Simulation summary

compound & symmetry & system & experiment & method & remark & result \\
\hline
D022 Al$_{3}$Ta & I4/mmm & +2.25% shear, axes [100] and [001] & - & r²SCAN & - & near-Fermi-level density of states (DOS, window half-width ≈ 0.2 eV) 0.150 states/eV per atom; average Fermi velocity 3.364 10⁵ m/s; strain energy per atom 2.885 meV atom⁻¹; stress in shear 2.630 GPa \\
Mg$_{2}$SSe$_{4}$TeZn$_{4}$ & P1 & - & - & PBEsol & - & static dielectric constant 9.4 \\
ClLi$_{4}$N & R$\bar{3}$m & - & - & LDA & doubtful & hole effective mass (harmonic mean over directions) 0.965 m0 \\
half-Heusler PbPtZr & - & - & - & MS2 & - & electron effective mass m* 0.77 m0 \\
SrMg2H6 & P-31m & - & - & LDA & - & average volume per atom 12.3 A^3/atom \\
ordered In$_{0.5}$Ga$_{0.25}$Al$_{0.25}$Sb$_{0.75}$As$_{0.25}$ & P1 & biaxially strained by +2% in the (001) plane, cell otherwise fixed & - & PBEsol & - & strain energy per atom 7.582 meV atom⁻¹; avg. in-plane stress (+ = tension) 1.980 GPa \\
Ag$_{3}$BrSe$_{3}$Te & R3m & - & - & PET-OMat-S (machine-learned potential) & - & Voigt–Reuss–Hill shear modulus 10.64 GPa; Young's modulus E in the Hill approximation 28.51 GPa; c$_{11}$ 49.72 GPa; c$_{12}$ 25.09 GPa; c$_{13}$ 17.94 GPa; c$_{33}$ 46.79 GPa \\
SiO2 & C2221 & +1.2% shear strain between [100] and [010] & unstrained SiO2 (rutile (stishovite), P42/mnm): highest zone-centre phonon = 967 cm⁻¹ (Raman scattering) & r²SCAN & without LO-TO splitting & ω$_{max}$(Γ) 1259 cm⁻¹ \\
Cu2SnBr6 & R-3 & - & - & PET-MAD-S 1.6+D3(BJ) (machine-learned potential) & - & c$_{44}$ 5.09 GPa; Poisson's ratio (Hill) 0.267 \\
MgPb$_{3}$SnTe$_{5}$ & R3m & - & - & PET-OMAD-S (machine-learned potential) & - & bulk modulus K 41 GPa \\
ordered CsZnAs$_{0.5}$P$_{0.5}$ & C2/m & - & - & rSCAN & doubtful: it includes the strain energy of another functional's geometry & alloy formation enthalpy from the P63/mmc parent compounds CsZnP and CsZnAs 1.982 meV atom⁻¹ \\
α-B & R$\bar{3}$m & at 7.5 GPa & B (phase not stated) at ambient pressure: Poisson's ratio = 0.089, longitudinal speed of sound = 14.2 km/s (ceramic, ultrasonic velocity), transverse speed of sound = 9 km/s, Debye temperature = 1250 K & PBEsol & - & c$_{33}$ 656.4 GPa; c$_{44}$ 210.5 GPa; Poisson's ratio (Hill) 0.160; longitudinal wave speed c$_{L}$ in a polycrystal 14.38 km s⁻¹; speed of sound (shear waves, polycrystal) 9.152 km s⁻¹; Θ$_{D}$ (elastic) 1571 K \\